First-principles data

wurtz-stannite GaCd2AgS4; GGA-PBEsol; V/N 22.8 Å^3/atom; vs experiment: volume = 23.30 Å³/atom (293 K, diffraction)
AgBiP2Se6 (space group R-3); HSE06, corrected for spin-orbit coupling; theoretical E_g (direct) 1.96 eV; vs experiment: smallest direct gap = 1.67 eV (20 K, micro-thermoreflectance)
FeOCl (space group Pmmn); vdW-DF2 (remark: in its own antiferromagnetic order); magnetization M 0.00 Bohr magnetons per atom
MnCsBr3 (space group P63/mmc, no. 194); r2SCAN+rVV10; cell length a 7.555 angstrom; cell length c 6.385 angstrom; vs experiment: a = 7.618, c = 6.519 Å (powder X-ray diffraction)
AuI (space group P42/ncm, no. 138); MS2; theoretical band gap E_g 1.46 eV
spinel Ga2ZnO4 (space group Fd-3m, no. 227); AM05; bulk modulus 182 GPa; vs experiment: bulk modulus = 233 GPa (spinel)
Tl2TeBr6 (space group P4/mnc, no. 128); BEEF-vdW; E_form -0.68 eV atom⁻¹
α-Cd3As2 (space group I41/acd, no. 142); r²SCAN; E_form -0.18 eV atom⁻¹; vs experiment: formation enthalpy = -38.1 kJ/mol
rock salt CaSe (space group Fm-3m, no. 225); HSE; E_form -2.21 eV atom⁻¹; vs experiment: formation enthalpy = -368.2 kJ/mol (single crystal, 298 K)
YAB (YAl3B4O12); RPBE; theoretical E_g (direct) 5.50 eV; vs experiment: optical gap = 7.29 eV (vacuum-ultraviolet transmission cutoff)
ZnMn2O4 (space group I41/amd); SCAN; E_form -1.99 eV atom⁻¹; vs experiment: formation enthalpy = -1337 kJ/mol (hetaerolite, 298.15 K)
InTi2C (space group P63/mmc, no. 194); rVV10; cell length a 3.160 angstrom; cell length c 14.219 angstrom; vs experiment: a = 3.133, c = 14.1 Å (211 MAX phase, hexagonal, powder, 300 K, synchrotron XRD)
NaCl-type ThS; GGA-PBEsol; cell length a 5.656 angstrom; vs experiment: a = 5.683 Å (NaCl type, single crystal, X-ray diffraction)
Sn3HgCs2Se8 (space group P212121, no. 19); rev-vdW-DF2; V/N 33.5 Å^3/atom; vs experiment: volume = 33.20 Å³/atom (293 K, diffraction)
CsYHgSe3 (space group Cmcm); HSEsol; theoretical band gap E_g 2.31 eV; vs experiment: band gap = 2.54 eV (orthorhombic, single crystal, (001) face, measured on (001) crystal face)
SnZrS3 (space group Pnma, no. 62); HSE06+D3 (remark: the highest of several in any direction); long-wavelength LO phonon frequency ω_LO 359 cm^-1
defect chalcopyrite Ga2HgSe4 (space group I-4, no. 82); r2SCAN, corrected for spin-orbit coupling; E_form -0.61 eV atom⁻¹
Pt (space group Fm-3m); PBE+D3; cell length a 3.928 angstrom; vs experiment: a = 3.924 Å (fcc)
La5Si3 (space group I4/mcm, no. 140); HSE; E_form -0.68 eV atom⁻¹
ZnCaOS (space group P63mc, no. 186); revPBE; V/N 18.2 Å^3/atom
rock salt CsH; r2SCAN0; E_form -0.27 eV atom⁻¹; vs experiment: formation enthalpy = -56.5 kJ/mol, or -0.293 eV/atom (298 K)
C40 CrSi2; r2SCAN+rVV10; energy required to separate the solid into free neutral atoms 4.74 eV atom⁻¹
BiAgCs2Br6 (space group Fm-3m, no. 225); HSE; V/N 37.1 Å^3/atom
AlNb2C MAX phase; PBE0; V/N 14.5 Å^3/atom